Simulation summary

According to DFT (r2SCAN), HfAsS (No. 71) has a density of 8.38 g/cm³, an energy above competing phases of -21 meV/atom, a cohesive energy of 5.43 eV/atom and a states at Fermi level of 0.17 per eV per atom.
According to HSE06+D3, PtO2 (P63mc) has a calculated least direct gap of 3.78 eV, a calculated band gap with spin-orbit coupling of 3.22 eV, a density of 10.98 g/cm³ and an energy above competing phases of 86 meV/atom. When PtO2 (P-3m1) is measured, the band gap is 1.8 eV (nanostructure, quoted from Jin et al.). When PtO2 (phase not stated) is measured, the density is 10200 kg/m³ (298 K).